Simulation summary

crystal & space group & system & theory & remark & result & expt. \\
\hline
Hg(112̄0) & P6₃/mmc & film 16.2 angstroms in thickness & DFT (PBEsol) & - & theoretical E_gap 0.00 eV & bulk Hg (solid, R-3m): band gap 0 eV (a metal, no gap) \\
BiSbTe3 & C2/m & sheet, 2 layers & HSE06 hybrid DFT & - & ionisation energy 4.98 eV & - \\
Mg4SnGeSi2N8 & P1 & - & r2SCAN meta-GGA & - & highest phonon frequency at q = 0 for the cell used in the calculation 890.2 cm^-1; mixing energy relative to Mg₂GeSiN₄ and Mg₂SnSiN₄ in the P21 structure 5.589 meV/atom & - \\
PtSn₂S₄Se₂ & P3m1 & - & PET-OMat-S+D3(BJ) (machine-learned potential) & - & elastic stiffness coefficient c44 15.19 GPa & - \\
PtRb₃O₂(100) & P4₂/mnm & film 6.5 angstroms in thickness & DFT (PBE) & - & vacuum work function 2.07 eV & - \\
Na₂SeO₄ & Fddd & neutral Se on the Na site, supercell size: 28 atoms, reference: pure elements & r2SCAN meta-GGA & - & energy of formation 5.93 eV & - \\
rock-salt ZrN & Fm-3m & neutral C interstitial, 54-atom cell, Zr-rich & r2SCAN meta-GGA & doubtful & energy of formation 4.16 eV & - \\
Heusler LiPd2Ge & Fm-3m & - & DFT (PBEsol) & - & unit cell dimension a 5.999 Å; ρ 8.997 g/cc; average nearest-neighbour interatomic distance 2.598 Å; shortest nearest-neighbor distance 2.598 Å & a = 6.008 Å (Heusler L21, 300 K, powder XRD) \\